DFT results

orthorhombic ordered W₀.₅Mo₀.₅ (001) surface [Imma], 13.3 Å thick film by DFT (LDA) (remark: doubtful: it includes the strain energy of another functional's geometry) => surface energy γ 3.41 J/m2
tetragonal LaOBiS₂, 2D sheet, 2 layers thick by PBE+D3(BJ) => calculated E_gap 0.65 eV; vs lab value: bulk LaOBiS2 (layered BiS2-type, P4/nmm): band gap = 1.1 eV (ceramic, 300 K, ultraviolet photoemission)
orthorhombic SrCuO₂ by DFT (LDA) => volume 13.6 Å³ per atom
monoclinic ScAl₄InN₆ [Cm] by DFT-PBEsol (remark: doubtful: it includes the strain energy of another functional's geometry) => ΔE_mix vs. C2/m Sc₅InN₆ and C2/m Al₅InN₆ 56.79 meV atom⁻¹
hexagonal RuIr [P-6m2], neutral ruthenium vacancy (VRu), 36-atom supercell by DFT (LDA) => DOS within ~0.4 eV of EF 0.917 states/eV per atom
triclinic SnSiGe₂O₈ [P-1] by MACE-MPA-0+D3(BJ) (machine-learned potential) => G_VRH 131.9 GPa, E_Hill 337.8 GPa, highest phonon frequency at q = 0 for the cell used in the calculation 768.8 cm-1, νH 0.281, longitudinal sound speed in the polycrystalline material 8.213 km s⁻¹, polycrystalline transverse sound velocity 4.534 km s⁻¹
cubic ordered CaSe₀.₇₅S₀.₂₅ [Pm-3m] by DFT-PBEsol => volume 24.5 Å³ per atom
CdZnSSe [P3m1], under +1% of biaxial strain in the (0001) plane (on the ordered crystal's own axes) by HSE06@PBE => calculated widest gap in the density of states around EF 2.088 eV, calculated energy gap between occupied and unoccupied states 2.088 eV; vs lab value: Cd0.5Zn0.5S0.5Se0.5 (wurtzite, P63mc): band gap = 2.45 eV (film, 300 K, optical transmission)